Formula & Space group & System & Method & Remark & Result & experimental value \\
\hline
InSn$_2$N (indium tin nitride) & #194 & - & PET-OMAD-S (machine-learned potential) & - & bulk modulus B 58 GPa & - \\
cubic barium zirconium oxide & - & - & GGA-PBE & - & atomic volume 15 Å3/atom & volume 14.73 Å³/atom (diffraction) \\
Nb2AsP & Imm2 & -0.5% uniaxial strain along [100] & MACE-MPA-0 (machine-learned potential) & without LO-TO splitting & ω$_{max}$(Γ) 293 cm⁻¹ & - \\
Mo6PbSe4S4 & P-1 & +0.5% biaxial strain in the (001) plane & WC & - & computed energy gap 0.0 eV & - \\
Al$_2$NP & #156 & +2% biaxial strain in the (0001) plane & r²SCAN & - & E$_{strain}$ 8.868 meV/atom; mean in-plane stress σ$_∥$ (positive = tensile) 4.717 GPa & - \\
CrB (chromium monoboride) & #63 & +1% uniaxial strain along [010] & PET-OMat-S (machine-learned potential) & - & atomic volume 8 Å3/atom & unstrained CrB (Cmcm): volume 8.50 Å³/atom (diffraction) \\
ordered Pt$_2$Ge$_{0.5}$Sn$_{0.5}$ & #187 & - & PET-MAD-S 1.6 (machine-learned potential) & - & stiffness matrix element C11 213.4 GPa; stiffness matrix element C12 250.5 GPa; stiffness matrix element C13 125.0 GPa; stiffness matrix element C33 282.8 GPa; stiffness matrix element C44 17.77 GPa & - \\
PbO & - & sheet & GLLB-SC & - & conduction-band effective mass 0.44 m0 & - \\